compound & space group & case & functional & remark & result & experimental value \\
\hline
Ag2CuAl & P4/mmm & at 4 GPa & GGA-PBEsol & - & dilatation ΔV/V -2.852 % & - \\
Mo4SSe7 & Pm & +1.2% uniaxial strain along [100] & PBE+D3(BJ) & doubtful & electron effective mass 0.57 m_0 & - \\
Li4AlGa3O8 & P1 & -2.4% biaxial strain in the (001) plane & PET-OMAD-S+D3(BJ) (machine-learned potential) & - & volume 10.1 Å³ per atom & - \\
InGa₂AlS₆ & No. 146 & - & MACE-MPA-0 (machine-learned potential) & - & K0 79 GPa & - \\
Bi₂Sb₂S₃Se₃ & No. 160 & under an applied pressure of 1 GPa & PBE+D3(BJ) & - & unit-cell parameter a 3.996 Å; unit cell dimension c 54.76 Å; calculated density 6.544 g/cm^3; average nearest-neighbor distance 2.777 Å; minimum distance from Sb to its nearest neighbors 2.678 Å; d_max from Sb to its first coordination shell 2.960 Å & - \\
SrPbHf₂O₆ & No. 123 & - & GGA-PBEsol & - & calculated minimum direct band gap 3.212 eV & - \\
HfSi & No. 65 & - & revPBE & - & D(E) averaged from about 0.2 eV below to about 0.2 eV above EF 0.479 states/eV per atom; average Fermi velocity 5.096 10⁵ m/s & - \\
Pb₂SSe & No. 166 & - & HSE & - & calculated band-gap energy 0.70 eV & PbS0.5Se0.5 (alloy, Fm-3m): band gap 0.33 eV (300 K) \\
PtFe & No. 12 & - & GGA-PBEsol & - & calculated density 15.50 g/cm^3; average nearest-neighbor distance 2.585 Å; unit-cell parameter a 8.869 Å; b 2.707 Å; unit cell dimension c 4.594 Å; angle between the a and c axes of the conventional cell 102.8 deg & PtFe (tetraferroplatinum, tetragonal, P4/mmm): density 15.16 g/cm³ \\
ScVB4 & Pmmm & - & MACE-MPA-0 (machine-learned potential) & - & K0 228 GPa & - \\
SnI₂ & No. 136 & - & HSE & - & calculated band-gap energy 1.76 eV & SnI2 (C2/m): optical gap 2.57 eV (the direct exciton band, at 13 K, by polarised reflectivity, on a single crystal) \\
TiSnSe₄ & No. 156 & (0001)-plane biaxial strain: +2% & PBE+D3(BJ) & - & lattice strain perpendicular to the (0001) planes -2.314 % & - \\
SnGeSSe3 & P3m1 & -0.8% biaxial strain in the (0001) plane & HSE06@PBE & - & calculated band-gap energy 0.60 eV & - \\
Sc3In2N5 & R-3m & -1.5% biaxial strain in the (0001) plane & GGA-PBE & without LO-TO splitting & ω_max(Γ) 624 cm^-1 & - \\
MgGeN₂ & No. 156 & - & MACE-MPA-0 (machine-learned potential) & without LO-TO splitting & ω_max(Γ) 786 cm^-1 & - \\
SnOSe & No. 198 & - & GGA-PBE & - & volume 18.4 Å³ per atom & - \\